Compound & Space group & System & Method & Remark & Result & experiment \\
\hline
monoclinic Al3Ga2P2As3 & No. 8 & (010) surface plane, 7.9 Å film & PBE+D3 & - & electron affinity χ 4.21 eV & - \\
tetragonal ZnCdSn2O4 & No. 123 & - & DFT-PBEsol & - & density of states N(E) averaged over approximately EF ± 0.4 eV 0.181 states/eV per atom; G_VRH 35.46 GPa; E_VRH 97.22 GPa; elastic modulus C11 180.7 GPa; elastic modulus C12 96.14 GPa; elastic modulus C13 96.07 GPa & - \\
rhombohedral ordered PbS0.5Se0.5 & No. 166 & - & DFT (LDA) & - & computed lowest direct band-gap energy E_dir 0.344 eV & PbS0.5Se0.5 (alloy, Fm-3m): band gap 0.33 eV (300 K) \\
MgZnGeO4 & C2/m & - & DFT-PBE & - & static dielectric constant κ 13.8 & - \\
W2Mo2Te3Se5 & - & sheet & DFT-PBE & - & density of states N(E) averaged over approximately EF ± 0.4 eV 0.240 states/eV per atom & - \\
monoclinic ordered Al0.5In0.5N & No. 8 & - & DFT-PBE & - & E_form -0.57 eV/atom & - \\
CdHgSeTe & R3m & (11-20) surface, 6.7 Å film & AM05 & - & electron affinity χ 3.92 eV & - \\
columbium carbide & - & (001)-oriented film, about 11 Å thick, with Hf for the outermost Nb & DFT-PBEsol & - & computed band gap Eg 0.00 eV & - \\
monoclinic SnBaS2 & No. 14 & - & HSE06@PBE & - & computed lowest direct band-gap energy E_dir 2.462 eV & band gap 2.4 eV (monoclinic) \\
Si2N2O & Cmc21 & neutral Si vacancy, 30-atom cell & HSE06@PBE & - & computed largest energy gap near the Fermi level 4.088 eV; computed energy of the lowest unoccupied state relative to the highest occupied state 1.251 eV; total spin magnetic moment of the cell 4 μ_B; highest spin moment of any atom 0.364 μ_B & - \\
orthorhombic CoFe2Mo3B3 & No. 38 & - & DFT-PBEsol & - & average distance from Co to its 12 nearest neighbors 2.420 Å & - \\
cubic rubidium fluoride & No. 225 & (001) surface plane, 13.7 Å film & LAK & - & electron affinity χ 0.35 eV & - \\
VPtSSe3 & Pm & - & DFT (LDA) & - & highest spin moment of any atom 0.875 μ_B & - \\
HfSn2 & P6222 & (0001) surface, 12.8 Å film & DFT-PBEsol & doubtful: it includes the strain energy of another functional's geometry & surface energy γ 1.39 J/m2 & - \\
β1-Cu3Al & Fm-3m & (110) surface, 8.3 Å film & EAM (force field) & - & surface energy γ 1.31 J/m2 & - \\
GeSb2Se4 & - & neutral vacant Ge site in a sheet, 28-atom cell & optB88-vdW & doubtful & work function Φ 4.99 eV & - \\
vacancy-ordered double perovskite dicesium tin hexaiodide & - & - & DFT-PBE & - & E_form -1.06 eV/atom & - \\
wurtzite AlN & P63mc & neutral Li interstitial, 36-atom cell, Al-rich & LAK & doubtful: it includes the strain energy of another functional's geometry & E_f 4.89 eV & - \\
trigonal Si3CSn2 & No. 156 & neutral Si self-interstitial, 24-atom cell, from the pure elements & DFT (LDA) & doubtful: it includes the strain energy of another functional's geometry & E_f 2.88 eV & - \\
diamond (carbon) & - & (110) surface plane, 16.4 Å film, hydrogen-capped & DFT-PBEsol & - & VBM depth below vacuum 2.97 eV & - \\
cubic lithium iodide & No. 225 & - & DFT-PBEsol & - & volume 25.8 A^3/atom & volume 27.00 Å³/atom (diffraction) \\
V2ZrHfS8 & - & freestanding sheet & BLYP & doubtful: it includes the strain energy of another functional's geometry & mixing energy relative to isostructural HfVS4 and ZrVS4 sheets 0.203 meV per atom & - \\
orthorhombic CoFe3 & No. 65 & - & DFT (LDA) & - & net magnetic moment μ 2.24 μ_B/atom & Fe0.75Co0.25 (alloy, Im-3m): saturation moment per atom 2.45 μB (magnetization) \\
orthorhombic Zn2CdO3 & No. 44 & (010) surface plane, 10.0 Å film & SevenNet-l3i5+D3(BJ) (machine-learned potential) & - & surface energy γ 1.13 J/m2 & - \\
hexagonal PtSrAs & No. 194 & (11-20) surface plane, 4.3 Å film & PET-OMat-S (machine-learned potential) & - & surface energy γ 0.65 J/m2 & - \\
tetragonal AlNaGe & No. 129 & (100) surface plane, 4.2 Å film & DFT-PBE & - & surface energy γ 0.55 J/m2 & - \\
orthorhombic Pb2K4P2BrCl & No. 71 & - & PW91 & doubtful: the k-mesh, or the interpolation on it, may be too coarse & frequency of the highest optical mode at Γ in the computed cell 280.8 1/cm & - \\
In3Ga3PAs5 & R3 & Cd substituting for In (site 3 of 3), 1 in 12 & DFT-PBE & doubtful: it includes the strain energy of another functional's geometry & substitution energy E_sub 0.74 eV & - \\
trigonal CdMgSSe & No. 156 & neutral S-on-Se antisite defect, 36-atom cell, from the pure elements & r2SCAN+D3(BJ)-ATM & - & E_f -0.35 eV & - \\
FeB-type titanium monosilicide & - & (100) surface plane, 13.1 Å film & DFT-PBEsol & - & density of states N(E) averaged over approximately EF ± 0.2 eV 0.565 states/eV per atom & - \\
hexagonal ZnRbBr3 & No. 194 & - & PET-OMat-S (machine-learned potential) & - & E_form -1.34 eV/atom & - \\
tetragonal Al2RhRu3Ti2 & No. 123 & - & r2SCAN+rVV10 & - & density of states N(E) averaged over approximately EF ± 0.4 eV 0.370 states/eV per atom & - \\